compound & symmetry & system & theory & remark & result & measured \\
\hline
PbSiGe$_2$ & R3m, no. 160 & - & MS2 & - & atomic volume 26.0 A^3/atom & - \\
Sr2HfSnO6 & C2/m & - & MS2 & - & atomic volume 13.4 A^3/atom & - \\
AlCo$_2$Ti & P4/mmm, no. 123 & uniaxial strain ∥ [001]: -4.5% & SevenNet-0 (machine-learned potential) & - & energy difference ΔE with respect to the unstrained lattice 5.641 meV atom⁻¹; uniaxial stress (+ tensile, − compressive) -3.280 GPa & - \\
Sb$_2$Ti$_2$O$_7$ & Fd$\bar{3}$m, no. 227 & cell parameters taken from Sb$_2$Sn$_2$O$_7$ & r²SCAN & - & calculated E$_{gap}$ 2.37 eV & - \\
NiHgPd$_2$O$_4$ & C2/m, no. 12 & - & WC & - & average DOS within approximately ±0.2 eV of the Fermi level 0.414 states/eV per atom & - \\
MoZr$_2$N$_3$ & P$\bar{3}$m1, no. 164 & - & PET-OMat-S (machine-learned potential) & - & arithmetic mean of the Voigt and Reuss shear moduli 87.34 GPa; Young's modulus (Voigt–Reuss–Hill average) 234.8 GPa; C$_{11}$ 337.1 GPa; C$_{12}$ 200.5 GPa; C$_{13}$ 198.3 GPa; C$_{33}$ 390.8 GPa & - \\
CuFeSe2 & P-42m & +3% biaxial strain in the (001) plane & GGA-PBE & - & average DOS within approximately ±0.4 eV of the Fermi level 0.333 states/eV per atom; largest atomic spin magnetic moment 3.168 μ_B & - \\
Cs$_2$ClBr & P4/mmm, no. 123 & under biaxial strain of +3% in the (001) plane, other dimensions fixed & GGA-PBEsol & without LO-TO splitting & top zone-centre optical mode 79 cm-1 & - \\
cubic disilver oxide & - & biaxially strained by -1.6% in the (001) plane & GGA-PBEsol & without LO-TO splitting & top zone-centre optical mode 578 cm-1 & unstrained Ag2O (Pn-3m): highest zone-centre phonon 540 cm⁻¹ (powder, 300 K, far-infrared absorption) \\
anatase-type zirconium(IV) oxide & I4$_1$/amd, no. 141 & biaxially strained by +1.5% in the (001) plane & SCAN & - & energy difference ΔE with respect to the unstrained lattice 5.167 meV atom⁻¹; mean in-plane stress σ$_∥$ (positive = tensile) 4.070 GPa & - \\
W$_5$TaN$_6$ & P$\bar{6}$m2, no. 187 & - & GGA-PBE & - & lattice parameter a 2.884 Å; unit cell dimension c 17.35 Å; mass per unit volume 15.73 g/cm3; ⟨d$_{NN}$⟩ 2.198 Å & - \\
titanium monoaluminide & R$\bar{3}$m, no. 166 & - & DFT-LDA & - & atomic volume 15.7 A^3/atom & - \\
Sn$_7$Ge$_3$Si$_6$ & Pm, no. 6 & biaxially strained by +1.5% in the (010) plane & r²SCAN & - & lattice parameter a 7.445 Å; b-axis lattice constant 4.141 Å; unit cell dimension c 14.15 Å; mass per unit volume 4.633 g/cm3; ⟨d$_{NN}$⟩ 2.546 Å; shortest Ge–X distance (X in the first shell) 2.501 Å & - \\
Sc$_2$GaInN$_4$ & P3m1, no. 156 & - & r²SCAN & - & atomic volume 13.9 A^3/atom & - \\
SiZr$_3$O$_8$ & Pmm2, no. 25 & - & DFT-LDA & - & atomic volume 10.4 A^3/atom & - \\
B$_5$P$_2$As$_2$Sb & Imm2, no. 44 & - & GGA-PBEsol & - & atomic volume 13.6 A^3/atom & - \\
Sc2PCl3 & P4/mmm & on the lattice of Sc2PBr3 & GGA-PBE & - & bulk modulus B 36 GPa & - \\
GeSi$_2$N$_4$ & Cc, no. 9 & biaxially strained by -3% in the (001) plane & GGA-PBE & - & atomic volume 9.9 A^3/atom & - \\
CuCo & R$\bar{3}$m, no. 166 & - & SevenNet-l3i5 (machine-learned potential) & - & bulk modulus B 201 GPa & - \\
ZrGeO4 & I-4m2 & +3% biaxial strain in the (110) plane & r²SCAN & - & lattice parameter a 3.820 Å; unit cell dimension c 10.51 Å; mass per unit volume 4.945 g/cm3; ⟨d$_{NN}$⟩ 1.948 Å; shortest O–X distance (X in the first shell) 1.914 Å; largest O–ligand distance in the first coordination shell 2.428 Å & - \\
ZnMg$_5$O$_6$ & Cmmm, no. 65 & under an applied pressure of 7.5 GPa & rigid-ion Morse (force field) & - & atomic volume 9.1 A^3/atom & - \\
AlInPAs & Pmm2, no. 25 & +1.5% [100]/[001] shear strain & rSCAN & - & direction-averaged hole mass m$_h$ (harmonic mean) 0.228 mₑ; energy difference ΔE with respect to the unstrained lattice 0.866 meV atom⁻¹; shear stress 0.769 GPa & - \\
NbCrN$_2$ & P4/mmm, no. 123 & uniaxial strain ∥ [001]: +1.6% & GGA-PBE & - & calculated E$_{gap}$ 0.00 eV & - \\
Ag$_2$AuPtLu$_4$ & R$\bar{3}$m, no. 166 & - & PET-OMAD-S (machine-learned potential) & without LO-TO splitting & top zone-centre optical mode 115 cm-1 & - \\
AlGa & R$\bar{3}$m, no. 166 & - & r²SCAN & - & average DOS within approximately ±0.2 eV of the Fermi level 0.374 states/eV per atom; average electron speed at the Fermi level 14.88 10⁵ m/s & - \\
Zn$_2$RuLi & Fm$\bar{3}$m, no. 225 & - & r²SCAN & - & average DOS within approximately ±0.2 eV of the Fermi level 0.441 states/eV per atom; average electron speed at the Fermi level 5.331 10⁵ m/s & - \\
c-boron monoarsenide & - & - & GGA-PBE & - & calculated E$_{gap}$ 1.21 eV & band gap 1.82 eV (zincblende) \\
MnSr$_2$TeO$_6$ & I4/m, no. 87 & - & MACE-MPA-0 (machine-learned potential) & - & atomic volume 13.6 A^3/atom & - \\
Ir$_2$CoRuSi$_8$ & P2/m, no. 10 & uniaxial strain ∥ [010]: +3% & PET-OMAD-S (machine-learned potential) & - & atomic volume 14.5 A^3/atom & - \\
L12 In$_3$Sc & - & biaxially strained by -0.5% in the (111) plane & GGA-PBE & doubtful & average DOS within approximately ±0.2 eV of the Fermi level 0.520 states/eV per atom; average electron speed at the Fermi level 5.699 10⁵ m/s & - \\
AlGa$_2$In$_2$N$_5$ & C222$_1$, no. 20 & - & GGA-PBE & - & lattice parameter a 4.701 Å; b-axis lattice constant 23.74 Å; unit cell dimension c 4.701 Å; mass per unit volume 5.902 g/cm3; ⟨d$_{NN}$⟩ 2.006 Å; shortest N–X distance (X in the first shell) 1.921 Å & - \\
GeNi$_4$O$_7$ & P6$_3$, no. 173 & - & PBE+U & - & largest atomic spin magnetic moment 1.770 μ_B & - \\